Calculated properties

Experiment gives CoPt (tetragonal, P4/mmm) a saturation moment per atom of 1.18 μB.
Q: What does revTPSS give for L11 CoPt (space group R-3m, no. 166) (remark: not the ground state)?
A: The net magnetization is 0.00 μB/atom.

Task: estimate the PET-OMat-S (machine-learned potential) result for AlMn₃C (space group Pm-3m, no. 221).
Answer: lowest optical phonon frequency at Γ (imaginary shown as negative) 219.0 cm⁻¹

In the lab, Pb2Ag5O6 (P-31m) shows a band gap of 0 eV (a metal, no gap).
Q: What does TPSS give for Pb₂Ag₅O₆ (space group P-31m, no. 162)?
A: The calculated bandgap is 0.00 eV.

Task: estimate the DFT-LDA result for Pt₇Ge₂Si₂ (space group P3m1, no. 156) (on the lattice of Co7Ge2Si2).
Answer: ⟨dNN⟩ 2.311 angstrom and Pt-site bond distance averaged over the first neighbor shell 2.496 angstrom

Task: estimate the DFT (PBE) result for GeSc₂Se₂Te₂ (space group Imm2, no. 44) (-1.2% uniaxial strain along [001]).
Answer: calculated Eg^dir 0.381 eV

Measurements on Rb (Im-3m) find a volume of 88.56 Å³/atom (90 K, diffraction).
Task: estimate the r2SCAN meta-GGA result for body-centered cubic rubidium.
Answer: volume 95.1 Å³ per atom

Task: estimate the r2SCAN meta-GGA result for CdSnSSe (space group R3m, no. 160).
Answer: density 5.947 g/cm^3, ⟨dNN⟩ 2.830 angstrom, a 4.086 angstrom, unit cell dimension c 19.82 angstrom and avg. NN distance at the Cd site (6 neighbors) 2.819 angstrom

Q: What does DFT (PBEsol) give for Fe2SbTe (space group P-6m2)?
A: The C12 is 73.41 GPa, the C13 is 84.20 GPa, the C33 is 250.7 GPa, the C44 is 84.15 GPa, the maximum atom-resolved spin moment is 1.226 Bohr magnetons and the ν (Hill average) is 0.259.

Task: estimate the r2SCAN meta-GGA result for HfSiC₂ (space group P6₃mc, no. 186).
Answer: directionally averaged hole effective mass (harmonic mean) 0.494 m0

Experimentally, unstrained SiC (8H, P63mc) has a = 3.079, c = 20.147 Å. Experimentally, unstrained SiC (trigonal) has a density of 3217 kg/m³ (293 K).
Q: What does DFT (PBEsol) give for 8H-silicon carbide (-1% biaxial strain in the (0001) plane)?
A: The a is 3.050 angstrom, the unit cell dimension c is 20.19 angstrom, the density is 3.274 g/cm^3, the ⟨dNN⟩ is 1.872 angstrom, the minimum first-shell distance around Si is 1.872 angstrom and the longest Si bond length in the first coordination shell is 1.891 angstrom.

Task: estimate the DFT (PBE) result for Hf3CN2 (space group C2/m) (C2/m order with 44% unlike pairs).
Answer: formation energy -1.56 eV/atom

Task: estimate the DFT-LDA result for VMoP₂F₂ (space group P-6m2, no. 187).
Answer: net magnetization 0.00 μB/atom

Task: estimate the DFT (PBE) result for Cd₂Zn₃MgO₆ (space group Cm, no. 8).
Answer: directionally averaged hole effective mass (harmonic mean) 0.443 m0

As measured, ZrC (Fm-3m) has a shear modulus of 166 GPa (polycrystal, 298 K), a Young's modulus of 388 GPa (polycrystal, 298 K), a C11 of 472 GPa (cubic, single crystal, 298 K) and a C12 of 98.7 GPa (single crystal, 298 K, carbon-deficient, ZrC0.89 to ZrC0.94).
Task: estimate the DFT (PBEsol) result for rock-salt zirconium monocarbide (space group Fm-3m, no. 225).
Answer: density of states within about 0.2 eV of the Fermi energy 0.153 states/eV per atom, average electron speed at the Fermi level 5.572 10⁵ m/s, Hill-averaged shear modulus GH 169.8 GPa, VRH Young's modulus 411.0 GPa, C11 498.2 GPa and C12 105.9 GPa

Task: estimate the DFT (PBEsol) result for Ru₅W₂Ta₃ (space group P2/m, no. 10) (+1% biaxial strain in the (001) plane).
Answer: density of states within about 0.2 eV of the Fermi energy 0.607 states/eV per atom

Task: estimate the DFT (PBE) result for GaFeK₂As₂ (space group Cmce, no. 64).
Answer: volume 30.4 Å³ per atom

Q: What does DFT-LDA give for Bi7As3 (space group Cm) (-1% biaxial strain in the (010) plane)?
A: The volume is 29.4 Å³ per atom.

Task: estimate the DFT (PBE) result for a sheet of BiInSe2Te.
Answer: calculated bandgap 0.89 eV

Task: estimate the AM05 result for Sn₂NiAu (space group P-6m2, no. 187) (-3.6% biaxial strain in the (0001) plane).
Answer: calculated bandgap 0.00 eV

Q: What does vdW-DF-cx give for MoW₂O₉ (space group Cmmm, no. 65) (+1% biaxial strain in the (010) plane) (remark: doubtful: the gap is so narrow that the bands may be crossed or inverted)?
A: The calculated bandgap is 0.12 eV.

Task: estimate the PBE+U result for FeMg₃Sr₄F₁₆ (space group Cm, no. 8).
Answer: formation energy -3.87 eV/atom

Q: What does DFT (PBEsol) give for GaIn₂S₃ (space group Immm, no. 71) (+1.5% biaxial strain in the (001) plane)?
A: The calculated bandgap is 0.00 eV.

Q: What does DFT (PBEsol) give for In₂SbCl (space group R-3m, no. 166)?
A: The volume is 28.5 Å³ per atom.

Task: estimate the DFT-LDA result for SnWO5 (space group I4mm).
Answer: volume 18.5 Å³ per atom